Calculated properties

Within r2SCAN+rVV10, orthorhombic TlBa$_3$Br$_7$ in Cmcm is found to have a volume of 40 Å³/atom.
monoclinic Rb2Cu2US4 in C2/m, no. 12 was studied in r²SCAN, where its volume equals 24 Å³/atom.
monoclinic MnRhAs in P2$_1$/c was studied in r²SCAN, where its volume equals 16 Å³/atom. As measured, MnRhAs (P-62m) has a volume of 15.02 Å³/atom (diffraction).
Within r²SCAN, monoclinic Sr$_2$GaSi in P2$_1$/m is found to have a volume of 29 Å³/atom.